DFT results

Task: estimate the DFT code (r2SCAN) result for Bi in Si(001) at +2.5% strain under Cl at Δμ = −0.5 eV.
Answer: surface free energy 0.893 J m-2, chemical potential Δμ at clearing -1.02 eV, surface stress (mean) 0.272 N/m, separation from the nearest phase boundary 0.51 eV and segregation energy E_seg -2.02 eV

Task: estimate the VASP (PBEsol) result for MoS2, doped with 10^19.5 cm⁻³ Nb, grown at 700 °C with anion share 0.85.
Answer: log10 p (cm^-3) 19.04, log₁₀ solid solubility (cm⁻³) 20.75 and supersaturation Δμ -0.655 eV

Task: estimate the HSE06 result for CaTiCl6 (space group R-3).
Answer: calculated band gap 3.33 eV

Task: estimate the HSE06 result for MgTeO4 (space group Cmmm, No. 65).
Answer: calculated band gap 2.80 eV

Q: What does r2SCAN give for BaNiN (space group Pbcm, No. 57)?
A: The cell volume per atom is 20.2 Å3/atom.
When BaNiN (Pnma) is measured, the volume is 19.89 Å³/atom (diffraction).

Q: What does r2SCAN give for Rb3VO4 (space group Pmmn, No. 59)?
A: The theoretical density is 3.82 g cm⁻³, the energy relative to the most stable decomposition products is 14 meV/atom and the cohesive energy Ec is 4.62 eV atom⁻¹.

Task: estimate the r2SCAN+rVV10 result for ZnGaAsI (space group P-3m1, No. 164).
Answer: theoretical density 5.17 g cm⁻³, energy relative to the most stable decomposition products 81 meV/atom and cohesive energy Ec 2.70 eV atom⁻¹

Q: What does r2SCAN-D4 give for the CH2Br2 model?
A: The E_latt is 48.4 kJ mol⁻¹.

Q: What does RPBE give for the (111) surface of Au2MnAl (space group Fm-3m)?
A: The DFT-RPBE adsorption energy E_ads of H is 0.18 eV.

Task: estimate the r2SCAN result for Np3Sn5Si2 (space group Cmmm, No. 65).
Answer: theoretical density 9.24 g cm⁻³, cohesive energy Ec 4.23 eV atom⁻¹ and density of states at the Fermi level 0.53 per eV per atom

Q: What does r2SCAN give for WRh2 (space group Cmcm, No. 63)?
A: The magnetic moment per atom is 0.00 Bohr magnetons per atom.

Q: What does HSE06 give for WO2Br2 (space group Pmc21)?
A: The calculated Eg^dir is 2.13 eV.

Q: What does ΔSCF with PBEsol give for {Lu12}[Al8](Al12)O48:Ce?
A: The emitted photon energy is 2.530 eV.

Q: What does r2SCAN give for MgMnAu4Zn2 (space group R-3m, No. 166)?
A: The E_f is -0.35 eV atom⁻¹.

Q: What does r2SCAN give for the (102) surface plane of Ba2AuAl (space group P21/m, No. 11)?
A: The γ_surf is 0.55 J m-2.

Task: estimate the HSE06 result for high-temperature monoclinic BiPO4.
Answer: calculated Eg^dir 5.58 eV

Q: What does our DFT code (PBEsol) give for HfO2: monoclinic HfO2 with 1 Ag, 2 N and 1 H added, and 3 O removed, structure d987ec?
A: The ΔE vs. initial structure is -0.25 eV.

Task: estimate the r2SCAN result for the (001) surface plane of Pd6P (space group I4/mmm, No. 139).
Answer: electron work function 5.25 eV

Task: estimate the r2SCAN result for hydrogen in an interstitial position in Rh3SnB (space group P4/mbm, No. 127).
Answer: interstitial hydrogen binding energy -0.64 eV, volume change on inserting one H atom 3.5 Å3 and change in total magnetic moment of the cell on adding one H atom 0.00 μB

Task: estimate the r2SCAN result for HP-Bi2O3.
Answer: magnetic moment per atom 0.00 Bohr magnetons per atom

Q: What does r2SCAN give for LaRuIn (space group P-62m, No. 189)?
A: The theoretical density is 8.57 g cm⁻³, the energy relative to the most stable decomposition products is 100 meV/atom, the cohesive energy Ec is 4.59 eV atom⁻¹ and the density of states at the Fermi level is 0.73 per eV per atom.

Q: What does r2SCAN give for PtSnSb (space group P2/m, No. 10)?
A: The E_f is -0.47 eV atom⁻¹.

Task: estimate the r2SCAN+rVV10 result for the (331) surface plane of beta-PbF2.
Answer: γ_surf 0.39 J m-2

Q: What does VASP (PBEsol with hybrid band edges) give for AlAs with 10^19.3 beryllium dopant atoms per cubic centimetre, synthesized at 900 °C with the anion share set to 1?
A: The log10 p (cm^-3) is 18.14, the log₁₀ solid solubility (cm⁻³) is 19.13 and the supersaturation Δμ is 0.0623 eV.

Q: What does r2SCAN+D4 give for Bi2ThO4Cl2 (space group I4/mmm, No. 139)?
A: The electron effective mass for density of states calculations is 0.64 m_e, the minimum interband spacing to the next-higher band over near-edge electron states is 0.52 eV, the m*e along the lightest axis is 0.33 m_e, the m*e along the heaviest axis is 4.19 m_e, the CB to CB+1 separation ΔE at the CBM k-point is 0.71 eV and the DOS effective mass md* for holes is 2.82 m_e.

Q: What does an optimally tuned hybrid (PBE-based, with a spin-orbit correction) give for PbAlF5 (space group P2/c, No. 13)?
A: The offset of the lowest direct gap above the band gap, calculated with the optimally tuned hybrid is 0.09 eV.

Q: What does r2SCAN+rVV10 give for CuPO4 (space group C2/c)?
A: The magnetic moment per atom is 0.00 Bohr magnetons per atom.

Q: What does r2SCAN give for PtGaSi (space group P4/nmm, No. 129)?
A: The cell volume per atom is 16.6 Å3/atom.

Task: estimate the r2SCAN+rVV10 result for HfTe3 (space group P21/m, No. 11).
Answer: cell volume per atom 29.1 Å3/atom

Task: estimate the r2SCAN result for the (101) surface of SrRh2B2 (space group Fddd).
Answer: γ_surf 1.43 J m-2

Task: estimate the r2SCAN result for PdPtSi (space group Pnma).
Answer: cell volume per atom 14.5 Å3/atom

Task: estimate the HSE (33% exact exchange) defect energies in mass action result for (P, S)-codoped ZnTe (10^18.9 and 10^17.5 cm⁻³, respectively) grown at 900 °C and an anion share of 0.5 (remark: in holes, at the solubility limit).
Answer: log10 doping limit (cm⁻³) 19.07